Computed values

According to mTASK, KHS (Cmcm, No. 63) has a computed band gap of 6.9 eV.
According to r²SCAN, Cd2Hg3Se3Te2 (Cm, No. 8) has a cell length a of 7.762 Å, a lattice parameter b of 4.480 Å and a c-axis length of 18.44 Å.
At the r²SCAN level, Sc2Hf2Co3 (R-3m, No. 166) shows a heat of formation of -0.2 eV atom⁻¹.
According to GGA-PBEsol, a (100)-oriented orthorhombic LuFeO3 surface (5.5 Å film) has a magnetization M of 0.6 Bohr magnetons per atom.
At the MS1 level, MgAu8Ga2 (P-1) shows a N(E) within ~0.4 eV of E_F of 0.254 states/eV per atom.
At the GGA-PBEsol level, a neutral Mo vacancy (next to 4 Mo and 4 Ta) in Ta5Mo3 (Pmm2) (32-atom cell, Mo-rich) shows an E_f of 3.8 eV.
According to TASK, a (11-20)-oriented WC-type HfS surface (8.4 Å film) has a work function φ of 3.0 eV.
At the GGA-PBEsol level, a (010)-oriented Ba2BiNbO6 surface (C2/m, No. 12) (12.0 Å film) shows a computed band gap of 2.5 eV. In experiments on Ba2BiNbO6 (double perovskite, R-3), the band gap is 2.8 eV (film, 300 K, UV-vis-NIR absorption).